Computed values

Crystal, Space group, System, Functional, Result, measured
AlBP2, Pmn21, +0.8% uniaxial strain along [001], DFT (r2SCAN), lattice constant a 3.469 Å; b 6.305 Å; c-axis lattice parameter 5.779 Å; D_calc 2.620 g/cm3; average nearest-neighbour interatomic distance 2.079 Å; smallest first-neighbour distance of phosphorus 1.974 Å, -
AlNi2Pt, "I-4m2, No. 119", -, DFT-PBEsol, lattice constant a 3.721 Å; c-axis lattice parameter 7.079 Å; D_calc 11.50 g/cm3; average nearest-neighbour interatomic distance 2.568 Å, -
Cu3LiTe4Ti, "P-43m, No. 215", -, hybrid DFT (HSE06), lattice constant a 6.123 Å; D_calc 5.468 g/cm3; average nearest-neighbour interatomic distance 2.618 Å, "a = 5.983 Å (single crystal, 293 K, single-crystal X-ray diffraction)"
Sr2Ca2Bi2S, I4/mmm, -, hybrid DFT (HSE06), lattice constant a 5.229 Å; c-axis lattice parameter 17.42 Å; D_calc 4.920 g/cm3; average nearest-neighbour interatomic distance 2.953 Å, -
AuHfPt2, "I4/mmm, No. 139", (001) plane strained biaxially by +0.5%, DFT (r2SCAN), lattice constant a 4.087 Å; c-axis lattice parameter 8.014 Å; D_calc 19.00 g/cm3; average nearest-neighbour interatomic distance 2.862 Å; smallest first-neighbour distance of gold 2.862 Å; first-shell Au bond distance (max.) 2.890 Å, -
titanite-type CaGe2O5, "C2/c, No. 15", (001) plane strained biaxially by +2%, DFT (r2SCAN), lattice constant a 6.690 Å; b 8.963 Å; c-axis lattice parameter 6.869 Å; D_calc 4.703 g/cm3; average nearest-neighbour interatomic distance 1.845 Å; smallest first-neighbour distance of calcium 2.315 Å, unstrained CaGe2O5 (phase not stated): density = 4.86 g/cm³
wurtzite CdSe, -, -, DFT (r2SCAN), lattice constant a 4.343 Å; c-axis lattice parameter 7.084 Å; D_calc 5.492 g/cm3; average nearest-neighbour interatomic distance 2.657 Å; smallest first-neighbour distance of cadmium 2.657 Å; first-shell Cd bond distance (max.) 2.662 Å, "a = 4.3, c = 7.01 Å (wurtzite, 300 K), density = 5.68 g/cm³ (hexagonal, single crystal, 293 K)"
Al2MgSe4, "I-42m, No. 121", (001) plane strained biaxially by -1.5%, DFT (r2SCAN), lattice constant a 5.380 Å; c-axis lattice parameter 12.03 Å; D_calc 3.758 g/cm3; average nearest-neighbour interatomic distance 2.423 Å; smallest first-neighbour distance of magnesium 2.559 Å; first-shell Mg bond distance (max.) 2.559 Å, -
Pb3SSe2SnTe, "Pmm2, No. 25", uniaxially strained by +2% along [100], DFT (r2SCAN), lattice constant a 4.449 Å; b 8.624 Å; c-axis lattice parameter 6.296 Å; D_calc 7.272 g/cm3; average nearest-neighbour interatomic distance 2.952 Å; average lateral strain -0.760 %, -
B2NPt2Sr, "I4/mmm, No. 139", pressure: 5 GPa, DFT (r2SCAN), lattice constant a 3.828 Å; c-axis lattice parameter 10.49 Å; D_calc 11.10 g/cm3; average nearest-neighbour interatomic distance 1.911 Å; mean bond length between the Pt site and its 4 nearest neighbours 2.267 Å, -
Tl3BiTe4, I4/mmm, -, DFT (r2SCAN), lattice constant a 6.377 Å; c-axis lattice parameter 13.28 Å; D_calc 8.196 g/cm3; average nearest-neighbour interatomic distance 3.181 Å, -
Al2GaP3, "Imm2, No. 44", -, DFT (r2SCAN), lattice constant a 3.866 Å; b 11.60 Å; c-axis lattice parameter 5.464 Å; D_calc 2.936 g/cm3; average nearest-neighbour interatomic distance 2.366 Å, -